Computed values

Task: estimate the r2SCAN result for cubic Li6NI2Cl (space group Fm-3m).
Answer: computed minimum direct energy gap 3.24 eV

Q: What does PBE give for hexagonal Pd6Ga2Si (space group P-62m)?
A: The net magnetic moment μ is 0.00 Bohr magnetons per atom.

Task: estimate the r2SCAN+U result for Sr2TiReO6 (space group P4/m).
Answer: net magnetic moment μ 0.00 Bohr magnetons per atom

Q: What does r2SCAN+U give for orthorhombic Li2VO2(PO4) (space group Pna21) (remark: the crystal is unstable)?
A: The cathodic limit vs. Li is 4.04 V.

Task: estimate the r2SCAN result for θ-Al2O3.
Answer: computed minimum direct energy gap 5.85 eV
Measurements on Al2O3 (R-3c) find a band gap of 8.8 eV.

Task: estimate the an optimally tuned hybrid (PBE-based, with a spin-orbit correction) result for cubic Ca3AsCl3 (space group Pm-3m).
Answer: computed smallest vertical gap minus fundamental gap at the optimally tuned hybrid level 0.00 eV

Q: What does HSE06 give for cubic Rb2PbCl6 (space group Fm-3m)?
A: The computed energy band gap is 2.29 eV.

Q: What does PBE give for La3S4 (space group I-43d) (no spin)?
A: The volume per atom is 23.9 Å^3/atom.
In experiments on La3S4 (I-43d), the volume is 23.52 Å³/atom (diffraction).

Task: estimate the r2SCAN+U result for Mn5H2F8 (space group P42/mnm).
Answer: volume per atom 12.7 Å^3/atom

Task: estimate the r2SCAN+D4 result for triclinic Hg7O6Cl2 (space group P-1).
Answer: E_f -0.50 eV atom⁻¹

Task: estimate the r2SCAN result for tetragonal Rb3RhO4 (space group I4/mmm).
Answer: volumetric mass density 4.31 g/cm3 and atomisation energy per atom 3.55 eV atom⁻¹

Q: What does r2SCAN give for the cubic Zr6AgAu(111) surface (space group Pm-3)?
A: The E_surf is 1.79 J/m².

Task: estimate the HSEsol result for tetragonal K2AsBr5 (space group I4mm).
Answer: net magnetic moment μ 0.00 Bohr magnetons per atom

Task: estimate the DD-r2SCANH with spin-orbit coupling result for tetragonal ordered Cs0.5Li0.5Br (space group P4/nmm).
Answer: computed energy band gap 7.23 eV

Q: What does r2SCAN give for YPaPt2 (space group Pmc21)?
A: The volume per atom is 22.0 Å^3/atom.

Q: What does PBEsol+DMFT at 600 K with a fixed double counting give for FeCoSi (space group P-3m1) (double counting: fixed, kelvin: 600)?
A: The proportion of states on the magnetic ions at the poorer edge of the DMFT band gap, defined as 0 if the gap is absent or set by a broad band is 0.0 %.

Task: estimate the r2SCAN result for tetragonal Sr3Fe2O5Br2 (space group I4/mmm).
Answer: maximum local magnetic moment 3.59 Bohr magnetons, μ0M 0.00 T and energy of the lowest non-ferromagnetic order relative to the ferromagnetic state -375 meV per magnetic atom
When it is measured, the ordered moment is 4.07 μB (for Fe, at 2 K, by neutron diffraction, on a powder).

Task: estimate the r2SCAN result for Pd6PtHg2Tl (space group Cmmm).
Answer: E_f -0.17 eV atom⁻¹

Q: What does r2SCAN give for tetragonal Li4RhAlGe2 (space group P-4m2)?
A: The volume per atom is 14.0 Å^3/atom.

Q: What does r2SCAN give for monoclinic Zr2Fe12Si5 (space group C2)?
A: The net magnetic moment μ is 1.36 Bohr magnetons per atom.

Task: estimate the PBEsol+DMFT at 600 K with a fixed double counting result for trigonal Fe2CoRhIr2 (space group P-3m1) (double counting: fixed, kelvin: 600).
Answer: proportion of states on the magnetic ions at the poorer edge of the DMFT band gap, defined as 0 if the gap is absent or set by a broad band 0.0 %

Task: estimate the r2SCAN+D4 result for rhombohedral ordered Y2Te1.5Se1.5 (space group R3m).
Answer: E_f -1.85 eV atom⁻¹

Q: What does r2SCAN give for rhombohedral CuCr(SO4)3 (space group R-3)?
A: The net magnetic moment μ is 0.06 Bohr magnetons per atom.

Q: What does HSEsol give for tetragonal BeGaBS4 (space group I-4)?
A: The computed minimum direct energy gap is 3.65 eV and the volumetric mass density is 3.13 g/cm3.

Q: What does r2SCAN give for cubic Rb2KGdCl6 (space group Fm-3m)?
A: The volumetric mass density is 2.75 g/cm3, the energy relative to competing phases is 51 meV atom⁻¹ and the atomisation energy per atom is 3.81 eV atom⁻¹.

Task: estimate the HSEsol result for cubic TlCl (space group Pm-3m).
Answer: volume per atom 27.1 Å^3/atom
Experiment gives it a volume of 29.68 Å³/atom (diffraction).

Task: estimate the r2SCAN+rVV10 result for monoclinic LiHoF4 (space group P2/m) (remark: 4f levels left out).
Answer: computed minimum direct energy gap 8.16 eV

Q: What does r2SCAN give for orthorhombic VCl2 (space group Pnnm)?
A: The volumetric mass density is 3.23 g/cm3 and the atomisation energy per atom is 4.10 eV atom⁻¹.
In the lab, VCl2 (P-3m1) shows a density of 3.09 g/cm³ (293 K) and a cohesive energy of 3.98 eV per atom (heats of formation).

Task: estimate the r2SCAN+rVV10 result for SrMgP2Se6 (space group P21).
Answer: E_f -0.87 eV atom⁻¹

Task: estimate the r2SCAN result for orthorhombic Sc2NiB2 (space group Immm).
Answer: volumetric mass density 4.64 g/cm3, energy relative to competing phases 238 meV atom⁻¹, atomisation energy per atom 5.51 eV atom⁻¹ and Fermi-level density of states 0.43 per eV per atom

Task: estimate the PBE result for AlCrO3 (space group R3c).
Answer: volumetric mass density 4.51 g/cm3, energy relative to competing phases 35 meV atom⁻¹ and atomisation energy per atom 5.83 eV atom⁻¹

Q: What does r2SCAN give for orthorhombic Sc2Ti2Fe2P3 (space group Amm2)?
A: The net magnetic moment μ is 0.00 Bohr magnetons per atom.